crystal & symmetry & system & measured & theory & remark & result \\
\hline
Zr$_4$CrZn$_3$ & P4/mmm & (110) face, 4.6 Å film & - & LDA & - & density of states within about 0.2 eV of the Fermi energy 1.095 states/eV per atom; near-E$_F$ spin polarization -3.14 %; maximum local spin moment 0.540 Bohr magnetons \\
scheelite scandium orthovanadate & - & (001) face, 10.6 Å film & bulk ScVO4 (I41/amd): optical gap = 3.49 eV (77 K, lowest band of the luminescence excitation spectrum) & HSE & - & computed energy band gap 4.13 eV \\
Sc$_3$InGaN$_5$ & R3m & $\mathrm{O_{i}}^{0}$, 40-atom cell, from the pure elements & - & WC & doubtful: it includes the strain energy of another functional's geometry & formation energy E$_f$ 0.88 eV \\
Na2AgTlF6 & R3 & neutral Na vacancy (site 2 of 2), 30-atom cell & - & r2SCAN+D3(BJ)-ATM & - & net μ$_{spin}$ per cell 1 Bohr magnetons; maximum local spin moment 0.461 Bohr magnetons \\
Ga$_6$N$_2$PAs$_3$ & P1 & - & - & LDA & - & density of states within about 0.4 eV of the Fermi energy 0.074 states/eV per atom \\
CoNi3Cu4 & R3m & (11-20) surface, 6.2 Å film & - & GGA-PBEsol & - & magnetic moment per atom 0.40 μB per atom \\
FrLiHgS$_2$ & I$\bar{4}$m2 & - & - & PET-MAD-S 1.6 (machine-learned potential) & - & bulk modulus B 27 GPa \\
Fe$_3$Al$_2$ & Fdd2 & (010) face, 6.1 Å film & - & PBEsol+DMFT & - & maximum dynamically screened moment of a d shell in the paramagnetic state 1.974 Bohr magnetons; largest instantaneous d-shell magnetic moment 2.405 Bohr magnetons \\
Ba2AuSb & Fm-3m & (110) surface, 11.5 Å film & - & r2SCAN+D3(BJ) & - & electron affinity 2.45 eV \\
Hf$_3$Zr$_2$CN$_4$ & I4/mmm & $\mathrm{Ta_{Zr}}$, 1 in 10 & - & optPBE-vdW & doubtful & density of states within about 0.4 eV of the Fermi energy 0.277 states/eV per atom \\
nickel monotelluride & R3m & nanosheet, 2 layers & - & HSE06+D3(BJ) & - & work function Φ 4.93 eV \\
Ca3MnGa3Ge2 & P-62m & (10-10) surface, 6.0 Å film & - & HSE & - & computed energy band gap 0.00 eV \\